Cs2LiMnC6N6 (Fm-3m), -3% uniaxial strain along [110] by LDA => total magnetic moment per atom 0.1 μ_B/atom
Ni$_{2}$ZnP$_{2}$O$_{8}$ (Fddd, orthorhombic) by r2SCAN => total magnetic moment per atom 0.0 μ_B/atom
Hf$_{3}$V$_{2}$Se$_{8}$Te$_{2}$ (P3m1, trigonal), +0.75% uniaxial strain along [1-100] by LDA => total magnetic moment per atom 0.2 μ_B/atom
MnNiP (P$\bar{6}$2m, hexagonal) by LDA => total magnetic moment per atom 0.8 μ_B/atom
TiW (P4/mmm) by r2SCAN (remark: doubtful) => total magnetic moment per atom 0.4 μ_B/atom
MnFe (Pm$\bar{3}$m, cubic), -3% uniaxial strain along [111] by PBEsol => total magnetic moment per atom 1.5 μ_B/atom
cubic SrVO3 (Pm-3m), -1% biaxial strain in the (110) plane by PBE (remark: doubtful) => total magnetic moment per atom 0.1 μ_B/atom
MnFeCoPd (P4mm, tetragonal) by PBEsol => total magnetic moment per atom 1.7 μ_B/atom
MnCl$_{2}$ (C2/m, monoclinic) by LDA+U => total magnetic moment per atom 0.0 μ_B/atom
MnNbC$_{2}$ (Amm2, orthorhombic) by PBEsol => total magnetic moment per atom 0.2 μ_B/atom
Heusler Co$_{2}$FeGe by PBEsol => total magnetic moment per atom 1.4 μ_B/atom; vs expt.: net moment = 1.44 μB/atom
Na$_{2}$MnNb$_{2}$O$_{7}$ (Cmcm, orthorhombic) by PBE+U => total magnetic moment per atom 0.0 μ_B/atom
MnPdAgIn (F$\bar{4}$3m, cubic) by PBE => total magnetic moment per atom 1.0 μ_B/atom
Fe$_{3}$PtCo$_{2}$ (P4/mmm, tetragonal) by LAK => total magnetic moment per atom 2.2 μ_B/atom
CoPdNi (P3m1, trigonal), -3% biaxial strain in the (11-20) plane by PBEsol => total magnetic moment per atom 0.9 μ_B/atom
Fe$_{3}$Co$_{2}$Mn (P4/mmm, tetragonal), -1% biaxial strain in the (001) plane by PBE => total magnetic moment per atom 2.0 μ_B/atom